1. LiZnTiWO₆ (space group R3): r2SCAN+rVV10 calculated density 6.52 g/cm3, DOS(EF) 0.292 per eV per atom
2. Sr₃ThTl₂Pb₆ (space group P3̄m1): r2SCAN+rVV10 calculated density 9.06 g/cm3, cohesion energy 3.38 eV per atom, DOS(EF) 0.066 per eV per atom
3. MgZnO2 (space group R-3m): G0W0@r2SCAN Eg,dir − Eg (G0W0 on r2SCAN) 0.44 eV
4. RbNaMgSb (space group P4/nmm): DFT-r2SCAN width of the transparency window above the lowest plasmon 0.00 eV, width of the photon-energy interval showing hyperbolic behaviour 0.69 eV, C* (CIE L*C*h) 15, CIELAB lightness 55, redness (a*) -15, CIE 1976 colour parameter b* -1
5. boron monoselenide (BSe) (space group P3̄m1): HSE06+D3 total magnetic moment per atom 0.0 μ_B/atom
6. zirconium nitride (ZrN) (space group P6₃/mmc), (202̄1) surface: DFT-r2SCAN surface energy γ 2.2 J m-2
7. MgBeBN (space group P3̄m1): DFT-r2SCAN total magnetic moment per atom 0.0 μ_B/atom
8. Hf₄CN₃ (space group R3̄m): DFT-r2SCAN bulk modulus 271 GPa
9. Au₂Zn₃ (space group Fdd2), (111) surface: r2SCAN+rVV10 (remark: perhaps lowered by a distortion) surface energy γ 1.1 J m-2
10. CuAl2 (space group Immm): DFT-r2SCAN G-modulus 35 GPa, Young modulus 96 GPa; vs experimental value: CuAl2 (I4/mcm): shear modulus = 41.4 GPa (4.2 K, ultrasonic pulse-echo), Young's modulus = 103 GPa
11. Mn₂C (space group Pnnm): DFT-r2SCAN average volume per atom 11 Å³/atom
12. Zr₆N₅ (space group C2/m), (201) surface: DFT-r2SCAN surface energy γ 2.0 J m-2
13. CoNi3H6 (space group P1): DFT-r2SCAN calculated density 6.31 g/cm3, decomposition energy (negative if stable) 94 meV/atom, cohesion energy 3.19 eV per atom, DOS(EF) 0.22 per eV per atom
14. Ni₃Be₂Si₂ (space group R3̄m): DFT-r2SCAN G-modulus 106 GPa, Young modulus 267 GPa
15. nickel tantalate (NiTa₂O₆) (space group P321): derived from displacements and Berry phases for the dielectric response (r2SCAN+U) average frequency ω_avg of the polar lattice vibrations 152 cm-1
16. Li₂HfTiRhIrGeSi (space group R3m), temperature: 900, bands: hse06, carriers: holes, doping: 19: perturbation theory (r2SCAN) ε∞ used in AMSET 16.5